First-principles data

1. 2D layered perovskite Cs3Sb2I9, r2SCAN+rVV10 optimized structure: HSE06 with spin-orbit coupling theoretical E_gap 1.69 eV [experimental value: band gap 2.05 eV (layered perovskite)]
2. La10OSe14 (I41/acd), on the r2SCAN+rVV10 structure: B3LYP theoretical E_gap 2.78 eV
3. cubic CsSnCl3 (Pm-3m), on the r2SCAN+rVV10 structure: G₀W₀@r2SCAN theoretical E_gap 1.87 eV [experimental value: band gap 2.83 eV (cubic perovskite, powder, 300 K, UV-visible diffuse reflectance)]
4. Ba3Cr2O8 (R-3m): PBE+U theoretical E_gap 0.59 eV
5. LiBH4 (Pnma): MS2 theoretical E_gap 7.68 eV
6. CuF (F-43m): LAK theoretical E_gap 0.00 eV
7. Ba5(BO3)3F (Pnma): MS2 theoretical E_gap 4.43 eV [experimental value: optical gap 5.3 eV (orthorhombic, Sr5(BO3)3F type, single crystal, 300 K, optical absorption)]
8. 6H-B Ba3NiSb2O9: HSE06, corrected for spin-orbit coupling theoretical E_gap 2.49 eV
9. CrOCl (Pmmn), on the r2SCAN+U+rVV10 structure: mBJ theoretical E_gap 2.86 eV [experimental value: band gap 3.2 eV]
10. cubic NiCr2O4: BLYP theoretical E_gap 0.00 eV [experimental value: optical gap 1.8 eV (spinel, ceramic, 298 K, UV-Vis absorption)]
11. TlAgSe2 (P-31m): r2SCAN+D4 theoretical E_gap 0.00 eV [experimental value: TlAgSe2 (phase not stated): band gap 0.72 eV]
12. K2ReH9 (P-62m), at the r2SCAN geometry: G₀W₀@PBE theoretical E_gap 7.67 eV